Computed values

Au<sub>5</sub>AgGa (space group P4/mmm); PET-OMAD-S (machine-learned potential) (remark: without LO-TO splitting); ω<sub>max</sub>(Γ) 202 cm-1
gray antimony (Sb), (10-10) biaxial strain, ε = +3%; HSE12s (remark: without LO-TO splitting); ω<sub>max</sub>(Γ) 170 cm-1 [expt.: unstrained Sb (R-3m): highest zone-centre phonon 155.8 cm⁻¹ (single crystal, 7 K, femtosecond pump-probe reflectivity)]
CoSi<sub>2</sub> (space group I4/mcm); r²SCAN (remark: without LO-TO splitting); ω<sub>max</sub>(Γ) 438 cm-1
2H-ZnS, under +2.25% shear between [1-100] and [0001]; r²SCAN (remark: without LO-TO splitting); ω<sub>max</sub>(Γ) 339 cm-1 [expt.: unstrained ZnS (F-43m): highest zone-centre phonon 277.5 cm⁻¹ (16 K, Raman scattering)]
In<sub>2</sub>B<sub>2</sub>AsBi<sub>3</sub> (space group C2); GGA-PBEsol (remark: without LO-TO splitting); ω<sub>max</sub>(Γ) 545 cm-1
La<sub>2</sub>AgIn<sub>3</sub> (space group P3m1), at p = 1.5 GPa; GGA-PBEsol (remark: without LO-TO splitting); ω<sub>max</sub>(Γ) 163 cm-1
NiCu<sub>3</sub> (space group Pmmm); r²SCAN (remark: without LO-TO splitting); ω<sub>max</sub>(Γ) 273 cm-1
MgB<sub>2</sub>GeO<sub>6</sub> (space group R-3), biaxially strained by +4.5% in the (11-20) plane, cell otherwise fixed; GGA-PBEsol (remark: without LO-TO splitting); ω<sub>max</sub>(Γ) 1194 cm-1